First-principles data

TaCoGe2 (P4/nmm, tetragonal)
functional: LDA
ΔEf: -0.34 eV per atom

Mg2TaO3 (P-3m1)
functional: r2SCAN-L
volume: 9.7 Å³ per atom

Co4Ga (I4/m, tetragonal), -1.2% biaxial strain parallel to (001)
functional: HSE06
near-Fermi-level density of states (DOS, window half-width ≈ 0.2 eV): 0.289 states/eV per atom
spin polarization near the Fermi level: -24.63 %
maximum local spin moment: 1.776 Bohr magnetons

RuAl3 (P6_3/mmc, hexagonal)
functional: r²SCAN
lattice parameter a: 4.206 Å
unit-cell edge length c: 7.945 Å
calculated density: 4.966 g/cm^3
mean nearest-neighbour (NN) spacing: 2.520 Å

Ni2Mo3O8 (P6_3mc, hexagonal), ε_[0001] = +2%, uniaxial
functional: SOGGA
remark: doubtful: a label or description may not fit the structure that was computed
near-Fermi-level density of states (DOS, window half-width ≈ 0.4 eV): 0.405 states/eV per atom
spin polarization near the Fermi level: -47.64 %
maximum local spin moment: 1.483 Bohr magnetons
observed: unstrained Ni2Mo3O8 (hexagonal, polar honeycomb M2Mo3O8 type, P63mc): ordered moment 1.1 μB (single crystal, for Ni, 2 K, single-crystal neutron diffraction)

GaAl7P2As6 (Pm)
functional: GFN1-xTB (tight binding)
volume: 21.8 Å³ per atom

PtAgRu6 (P2/m, monoclinic)
functional: MACE-MPA-0 (machine-learned potential)
volume: 14.5 Å³ per atom

C2P2O6Te2 (C2/c, monoclinic), at p = 6 GPa
functional: r2SCAN+D3(BJ)
volume: 12.6 Å³ per atom

C6Br6 (P2_1/c, monoclinic)
functional: HSE06+D3
calculated minimum vertical band gap: 3.677 eV
orientationally averaged effective hole mass (harmonic average): 2.267 m_e

C22H18B2 (P2_1/c, monoclinic), at p = 4 GPa
functional: r2SCAN+D4
me*: 1.44 m_e

fluorite CaF2, +3% biaxial strain parallel to (110)
functional: r²SCAN
orientationally averaged effective hole mass (harmonic average): 2.034 m_e
total energy per atom referenced to zero strain: 10.83 meV atom⁻¹
mean biaxial stress (tension positive): 4.138 GPa

Pb2Se3 (R-3c, rhombohedral), +0.5% biaxial strain parallel to (0001)
functional: vdW-DF
calculated energy band gap: 0.00 eV

HfVS3Te (P3m1, trigonal)
functional: r2SCAN+SOC
magnetization M: 0.22 Bohr magnetons per atom

Cs2GaH4F (P4/mmm), on the lattice of Cs2AlH4F
functional: HSE06+BSE
Eb^exc of the direct-exciton ground state: 0.864 eV

YTaO4 (P2_1, monoclinic)
functional: PBEsol
volume: 11.7 Å³ per atom
observed: YTaO4 (P2/c): volume 12.22 Å³/atom (diffraction)

Y2PdGe6 (Amm2)
functional: PBEsol
remark: doubtful: the k-mesh, or the interpolation on it, may be too coarse
near-Fermi-level density of states (DOS, window half-width ≈ 0.2 eV): 0.267 states/eV per atom

YInF6 (R-3, rhombohedral)
functional: PET-MAD-S 1.6 (machine-learned potential)
volume: 17.6 Å³ per atom

Ti2Ru7 (Fmmm, orthorhombic), ε_[001] = +1.5%, uniaxial
functional: HSE06
volume: 14.4 Å³ per atom

alpha-B (R-3m, rhombohedral), ε_[11-20] = +0.8%, uniaxial
functional: HSE06
mean transverse normal strain: -0.114 %

ScZr4TiGe4 (P4/m, tetragonal)
functional: PET-OMat-S (machine-learned potential)
remark: without LO-TO splitting
top zone-centre optical mode: 261 cm^-1

SrCuSeF (P4/nmm, tetragonal), -1.5% biaxial strain parallel to (001)
functional: r²SCAN
volume: 17.9 Å³ per atom
observed: unstrained SrCuSeF (P4/nmm): volume 18.25 Å³/atom (diffraction)

InSbTe3 (Cmm2, orthorhombic)
functional: r2SCAN+D3(BJ)
ΔEf: -0.23 eV per atom

Cu2CdSiTe4 (Ama2, orthorhombic), [100]–[010] shear strain: +2.25%
functional: PBEsol
calculated energy band gap: 0.21 eV

ordered HgSe0.75S0.25 (Pm, monoclinic)
functional: LDA
remark: doubtful: the cells may differ in a second way, such as a distortion that only some of them made, so their differences needn't come from the stated change
spectral reflectance at 589 nm: 36.29 %

C6H5BrN2 (P-1, triclinic), at p = 4 GPa
functional: r2SCAN+D3(BJ)
calculated minimum vertical band gap: 1.944 eV

Pb2TaO4 (I4/mmm, tetragonal)
functional: HSE03
calculated energy band gap: 0.00 eV

PtPdCuGa (P4mm, tetragonal)
functional: PET-OMAD-S (machine-learned potential)
lowest Γ-point phonon frequency excluding acoustic modes (imaginary reported as negative): 87.67 cm^-1

GdO2 (C2/m, monoclinic)
functional: r²SCAN
Hill-averaged shear modulus GH: 58.47 GPa
polycrystalline Young's modulus (Hill): 155.3 GPa
maximum local spin moment: 6.916 Bohr magnetons
polycrystalline Poisson's ratio ν (Hill average): 0.328
longitudinal wave velocity of the polycrystalline aggregate: 5.415 km s⁻¹
shear sound speed (polycrystalline): 2.740 km s⁻¹

Mg2Ta3O8 (C2/m)
functional: r²SCAN
volume: 11.8 Å³ per atom

BaMn2Al2 (I4/mmm)
functional: HSE06
volume: 25.3 Å³ per atom

TaPt3 (Pm-3m, cubic)
functional: WC
near-Fermi-level density of states (DOS, window half-width ≈ 0.2 eV): 1.294 states/eV per atom
Fermi-surface average of vF: 2.513 10⁵ m/s

Hf2Ag5 (I4/mmm, tetragonal)
functional: PBEsol
spectral reflectance at 589 nm: 61.45 %
refractive index n (λ = 589 nm): 2.558
extinction coefficient k at 589 nm: 3.726
refractive index n (λ = 193 nm): 1.156
extinction coefficient k at 193 nm: 1.571